First-principles data

K3Be2PaO6 (P-3m1)
functional: DFT-r2SCAN
volume: 16.1 Å³/atom

ZnMnIn2O6 (R3)
functional: r²SCAN+U
volume: 11.1 Å³/atom

La3Ir2PdSn3 (P-62m)
functional: DFT-r2SCAN
volume: 23.3 Å³/atom

YbIr6Si4 (P-6m2)
functional: DFT-r2SCAN
volume: 14.6 Å³/atom

Sr2Au2SbP (P-6m2)
functional: r²SCAN+rVV10
volume: 25.4 Å³/atom

CuAg6Zn5 (Immm)
functional: DFT-r2SCAN
volume: 15.3 Å³/atom

HfTi3N (Pmn21)
functional: DFT-r2SCAN
volume: 15.6 Å³/atom

Sc(NH3)Cl3 (P-1)
functional: r²SCAN+rVV10
volume: 16.6 Å³/atom
measured: volume 17.13 Å³/atom (diffraction)

Ag6Ge2O7 (P21)
functional: DFT-r2SCAN
volume: 14.5 Å³/atom
measured: volume 14.50 Å³/atom (diffraction)

Ag5ScF8 (I-4)
functional: DFT-r2SCAN
volume: 12.9 Å³/atom

EuSc2Se4 (Pnma)
functional: DFT-r2SCAN
volume: 24.3 Å³/atom

MgNbNi4 (F-43m)
functional: DFT-r2SCAN
volume: 12.6 Å³/atom

Pt3AgZn2 (P4/mmm)
functional: DFT-r2SCAN
volume: 14.8 Å³/atom

Rb2Ag2VTe4 (C222)
functional: r²SCAN+rVV10
volume: 33.1 Å³/atom

C15H19CuN3O2 (P-1)
functional: r²SCAN+rVV10
volume: 8.5 Å³/atom

RaAuF6 (P-1)
functional: DFT-r2SCAN
volume: 15.5 Å³/atom